DFT results

Calculations on the (100) surface of In2Al3N5 (C2) (14.6 Å film) with HSE06 hybrid DFT yield a calculated direct gap Eg,dir of 1.755 eV. With HSE06 hybrid DFT, we obtain for ordered Cd0.25Zn0.75O (#121) a calculated direct gap Eg,dir of 1.881 eV. As measured, Cd0.25Zn0.75O (alloy, P63mc) has a band gap of 2.46 eV (film, near-band-edge luminescence). Calculations on SrLiP(11-20) (#194) (4.3 Å thick) with HSE06 hybrid DFT yield a calculated direct gap Eg,dir of 1.033 eV. Calculations on ordered Ga0.5Al0.5N (#33) with HSE06 hybrid DFT yield a calculated direct gap Eg,dir of 4.411 eV. Calculations on the (11-20) surface of MgZnSSe (R3m) (8.0 Å film) with DFT (PBEsol) yield a calculated direct gap Eg,dir of 2.510 eV. With HISS, we obtain for Bi2RbBr7 (#2) a calculated direct gap Eg,dir of 4.088 eV. With HSE06 hybrid DFT, we obtain for a (001) film of CsBH4 (about 14 Å thick (on the ordered crystal's own axes)) a calculated direct gap Eg,dir of 6.631 eV. Calculations on tetragonal rutile stannic oxide(101) (5.3 Å thick) with HSE12 yield a calculated direct gap Eg,dir of 2.873 eV. When SnO2 (P42/mnm) is measured, the band gap is 3.6 eV (n-type). Calculations on a two-dimensional structure of NiPtS4 (#10) (2-layer) with HSE06+D3(BJ) yield a calculated direct gap Eg,dir of 1.023 eV. Calculations on In3NAsSb(010) (#8) (4.1 Å thick) with DFT-LDA yield a calculated direct gap Eg,dir of 1.682 eV. Calculations on BiMgS2Br (#12) with GLLB-SC yield a calculated direct gap Eg,dir of 3.912 eV. With LDA+U+SOC, we obtain for NiSrTeO6 (#149) a calculated direct gap Eg,dir of 1.694 eV. Calculations on Al2BaTe4(100) (#125) (4.2 Å thick) with HISS yield a calculated direct gap Eg,dir of 3.185 eV. Calculations on wurtzite-derived beryllium silicon nitride(010) (11.5 Å thick) with HSE12s yield a calculated direct gap Eg,dir of 5.078 eV. With HSE06 hybrid DFT, we obtain for InGa3P3Sb (P3m1) a calculated direct gap Eg,dir of 0.284 eV. Calculations on the (110) surface of silver aluminum oxide (AgAlO2) (#122) (10.5 Å thick) with HSE06 hybrid DFT yield a calculated direct gap Eg,dir of 2.597 eV. Calculations on SnAg2BeTe4(100) (#121) (15.1 Å thick) with HSE06 hybrid DFT yield a calculated direct gap Eg,dir of 0.866 eV. Calculations on the (010) surface of cadmium sulphide (CdS) (#59) (19.1 Å thick) with HSEsol+SOC yield a calculated direct gap Eg,dir of 2.266 eV. In experiments on bulk CdS (P63mc), the band gap is 2.4 eV (bulk). With HSEsol, we obtain for CaKSbI6(11-20) (#149) (15.7 Å thick) a calculated direct gap Eg,dir of 2.977 eV. With PBEsol+D3(BJ), we obtain for SnLiRbCl6 (#149) a calculated direct gap Eg,dir of 3.022 eV. Calculations on a two-dimensional structure of AlGaSeS (#156) (2-layer) with r2SCAN+D3(BJ) yield a calculated direct gap Eg,dir of 2.507 eV. With HSE12, we obtain for a film, in (11-20) orientation, of Cu2MgSe2 (slab thickness of about 8 Å, indexed in the ordered cell, Se atoms nearest the surface replaced with S) a calculated direct gap Eg,dir of 2.314 eV. With HSE06 hybrid DFT, we obtain for Pb4MgS4Se(100) (#44) (4.1 Å thick) a calculated direct gap Eg,dir of 2.492 eV. Calculations on In3ScY2Se6(010) (#12) (6.0 Å thick) with HSE06 hybrid DFT yield a calculated direct gap Eg,dir of 1.258 eV. Calculations on Ca2BaBr6 (#162) with HSE06 hybrid DFT yield a calculated direct gap Eg,dir of 5.904 eV. With N12-SX, we obtain for SnGe2Se2Te(010) (#36) (9.1 Å thick) a calculated direct gap Eg,dir of 1.198 eV. With DFT-LDA, we obtain for a two-dimensional structure of Hf3S5Te (#157) (2-layer) a calculated direct gap Eg,dir of 1.221 eV. With HSE06 hybrid DFT, we obtain for lutetium(III) telluride (Lu2Te3) (#70) a calculated direct gap Eg,dir of 1.263 eV. With HSE06 hybrid DFT, we obtain for a film, in (001) orientation, of AgBS2 (slab thickness of about 9 Å, indexed in the ordered cell, S atoms nearest the surface replaced with O) a calculated direct gap Eg,dir of 3.072 eV. Calculations on the (001) surface of BaH4O2Br2 (C2/c) (3.8 Å film) with HSE12s yield a calculated direct gap Eg,dir of 5.446 eV. With HSE06 hybrid DFT, we obtain for BaTeSe2(001) (#15) (7.2 Å thick) a calculated direct gap Eg,dir of 1.256 eV. With HSE12s, we obtain for the (311) surface of thorium(IV) sulfide (ThS2) (#225) (11.9 Å thick) a calculated direct gap Eg,dir of 3.052 eV.